First-principles data

orthorhombic lithium iridium germanide Li4IrGe [No. 71] by phonons alone in r2SCAN, at 300 K => r2SCAN electron mean free path at room temperature 10.6 nm
Li4Zn3BeN4 [P-43m] by DFT-HSE06 => net spin moment 0.00 μB per atom
cubic intermetallic Ca3LuPd4 [No. 229] by PBEsol, Reuss's bound at 300 K => PBEsol Reuss bulk modulus K_R at room temperature 69.6 GPa
orthorhombic Cs2NbO3F [No. 36] by r2SCAN+rVV10 => calculated electronic band gap 2.83 eV
hexagonal scandium niobium telluride ScNbTe2 [No. 187] by r2SCAN+rVV10 => crystallographic density D_x 7.16 g/cm³, decomposition energy ΔE_d (compound minus competing phases) 259 meV/atom, cohesive energy 4.74 eV per atom, electronic density of states at the Fermi level N(E_F) 0.21 per eV per atom
TlI-type silver(I) chloride by DFT-r2SCAN => net spin moment 0.00 μB per atom
antiperovskite lithium oxybromide [No. 221] by r2SCAN+D4 => E_form -1.87 eV per atom
monoclinic bismuth iodide (BiI3) [No. 12] by r2SCAN+D4 => average volume per atom 44.1 Å^3/atom; vs measured: BiI3 (R-3): volume = 42.23 Å³/atom (diffraction)
ilmenite-type ZnMnO3 by r2SCAN+U => E_form -1.82 eV per atom
LaTh2 [P-3m1] by DFT-r2SCAN => crystallographic density D_x 10.09 g/cm³, decomposition energy ΔE_d (compound minus competing phases) 29 meV/atom, cohesive energy 5.24 eV per atom, electronic density of states at the Fermi level N(E_F) 1.46 per eV per atom
LiPdGa [F-43m] by DFT-r2SCAN => flat-surface solar absorptance 23 %, plasmonic quality factor −ε_1/ε_2 at 633 nm 1.40, 633 nm reflectivity 77 %, light transmittance τ_v of a layer of thickness 10 nm under daylight illumination 37 %, reflectance difference between polarizations at 633 nm 0 points, middle principal plasma frequency normalised by the highest 1
cubic Ge4Si6P5 [No. 216] by a learned potential, which relaxed it where DFT didn't => equilibrium volume predicted by a machine-learned interatomic potential 19.92 Å^3/atom, formation energy E_f from a purely MLIP-based relaxation -0.021 eV per atom, distance to the convex hull for the structure optimised solely with a machine-learnt potential 91 meV/atom
orthorhombic SiNCl [No. 59] by DFT-HSE06 => calculated electronic band gap 3.28 eV
monoclinic NbS2Cl2 [No. 12], temperature: 300 by r2SCAN+rVV10 => vdW-corrected r2SCAN phonon thermal conductivity κ_ph in the direction of best heat conduction at room temperature 12.4 W m⁻¹ K⁻¹, minimum principal component of κ_ph(300 K) from the BTE at the r²SCAN level 1.32 W m⁻¹ K⁻¹, lattice thermal conductivity anisotropy κ_max/κ_min at room temperature (dispersion-corrected r2SCAN) 9.3, average LTC at room temperature excluding isotope scattering, from r2SCAN Boltzmann transport calculations 7.33 W m⁻¹ K⁻¹, average frequency-normalised phonon broadening at room temperature from r2SCAN including dispersion interactions 0.9 %, relative coherence contribution to the lattice thermal conductivity at room temperature (BTE, r2SCAN) 2 %
KTa3S6 [P-62m] by r2SCAN+rVV10 => crystallographic density D_x 5.53 g/cm³, decomposition energy ΔE_d (compound minus competing phases) -17 meV/atom, cohesive energy 5.77 eV per atom, electronic density of states at the Fermi level N(E_F) 0.44 per eV per atom
orthorhombic antimony oxybromide (SbOBr) [No. 62] by DFT-HSE06 => calculated electronic band gap 3.47 eV
cubic intermetallic CaMg2 [No. 227] by DFT-r2SCAN => minimum over directions of the r2SCAN phonon-limited resistivity ρ at room temperature 9.31 μΩ cm, resistivity anisotropy ρ_max/ρ_min (r2SCAN) 1, resistivity due to phonon scattering at 77 K, calculated with Ziman's formula 1.30 μΩ cm, temperature coefficient of the phonon-limited resistivity at room temperature in r2SCAN 0.37 % per K, Drude relaxation time at room temperature (r2SCAN) 18.8 fs, r2SCAN plasma frequency 5.28 eV
monoclinic intermetallic Mo3Pt [No. 11] by DFT-r2SCAN => average volume per atom 15.5 Å^3/atom; vs measured: Mo3Pt (Pm-3n): volume = 15.50 Å³/atom (diffraction)
monoclinic tungsten molybdenum telluride WMo2Te6 [No. 8] by HSE06+D3 => net spin moment 0.00 μB per atom
orthorhombic calcium rhodium germanide Ca3Rh2Ge3 [No. 63] by DFT-r2SCAN => E_form -0.78 eV per atom
orthorhombic silver mercury aluminum selenide AgHgAlSe3 [No. 20] by r2SCAN+D4 => effective mass of electrons 0.18 m_0
tetragonal copper beryllium selenide CuBeSe2 [No. 115] by DFT-r2SCAN => E_form -0.52 eV per atom
GaIBr4Cl4 [P1] by DFT-r2SCAN => principal component of the electric field gradient at the iodine nucleus 201.41 10²¹ V/m², EFG asymmetry parameter η at I 0.01, highest pure quadrupole resonance frequency of iodine-127 1005.2 MHz
La4PtO5 [P-3m1] by DFT-r2SCAN => average volume per atom 18.2 Å^3/atom